Computed values

Q: What does DFT-r2SCAN give for an O-for-N substitution in In₂V₄CN (space group No. 164) (1/4 substitution)?
A: The lattice parameter along the a axis is 3.021 Å, the c-axis lattice parameter is 13.35 Å, the ⟨dNN⟩ (dopant site, 6-fold coordination) is 2.037 Å and the relative change in volume per atom is 0.435 %.

Task: estimate the DFT-r2SCAN result for Na substituting for Mg in MgAuBiTe3 (space group P21/m) (1 in 4).
Answer: lattice parameter along the a axis 8.881 Å, unit-cell parameter b 4.413 Å, c-axis lattice parameter 9.781 Å, ⟨dNN⟩ (dopant site, 6-fold coordination) 3.175 Å and relative change in volume per atom 3.359 %

Q: What does DFT-HSE06 give for CdK₂GeSe₄ (space group No. 121)?
A: The lattice parameter along the a axis is 8.124 Å, the c-axis lattice parameter is 6.869 Å, the density is 4.242 g/cm³, the mean distance to the closest neighbouring atom is 2.671 Å and the shortest interatomic distance is 2.379 Å.

Q: What does DFT-r2SCAN give for a Bi-for-Sn substitution (6-fold site) in Sn₂In₃AgS₈ (space group No. 160) (1/4 substitution)?
A: The lattice parameter along the a axis is 7.765 Å, the c-axis lattice parameter is 19.56 Å, the ⟨dNN⟩ (dopant site, 6-fold coordination) is 2.861 Å and the relative change in volume per atom is 1.938 %.

Q: What does DFT-r2SCAN give for Ni₄LaB (space group No. 191)?
A: The lattice parameter along the a axis is 5.074 Å and the c-axis lattice parameter is 6.932 Å.
In experiments on it, a = 5.232, c = 7.036 Å (diffraction).

Q: What does DFT-PBEsol give for Al₅Ni₂Co₂Ru (space group No. 99)?
A: The lattice parameter along the a axis is 2.910 Å, the c-axis lattice parameter is 14.03 Å, the density is 6.586 g/cm³, the mean distance to the closest neighbouring atom is 2.479 Å and the shortest interatomic distance is 2.449 Å.

Task: estimate the DFT-r2SCAN result for a W-for-Ca substitution in cubic calcium metasilicate perovskite (1/8 substitution).
Answer: lattice parameter along the a axis 3.577 Å, ⟨dNN⟩ (dopant site, 12-fold coordination) 2.550 Å and relative change in volume per atom 0.486 %

Task: estimate the DFT-r2SCAN result for Cu₃AgSr₂As₄ (space group No. 115).
Answer: lattice parameter along the a axis 4.352 Å and c-axis lattice parameter 10.27 Å

Q: What does DFT-r2SCAN give for a Ga-for-Sn substitution in Ba₂Zn₂GeSn (space group No. 187) (1/4 substitution)?
A: The lattice parameter along the a axis is 4.528 Å, the c-axis lattice parameter is 9.928 Å, the ⟨dNN⟩ (dopant site, 3-fold coordination) is 2.484 Å and the relative change in volume per atom is -1.175 %.

Q: What does DFT-r2SCAN give for Mg₂SeTe (space group No. 166)?
A: The lattice parameter along the a axis is 4.041 Å and the c-axis lattice parameter is 19.82 Å.

Task: estimate the DFT-r2SCAN result for Ti₂V₂O₇ (space group No. 12).
Answer: lattice parameter along the a axis 6.216 Å, unit-cell parameter b 8.449 Å, c-axis lattice parameter 5.092 Å, density 3.892 g/cm³, mean distance to the closest neighbouring atom 1.857 Å and angle between the a and c axes of the conventional cell 98.83 deg

Task: estimate the DFT-r2SCAN result for ZrMnNa₂Se₄ (space group No. 10) (remark: not the ground state).
Answer: lattice parameter along the a axis 6.825 Å, unit-cell parameter b 3.918 Å and c-axis lattice parameter 7.237 Å